Computed values

Ba1 La2 O5 Zn1 in I4/mcm | HSE06 | calculated energy band gap: 4.67 eV; vs experiment: optical gap = 4.7 eV (roughly, from a Tauc plot for an indirect gap, at an unstated temperature, by diffuse reflectance, on a powder)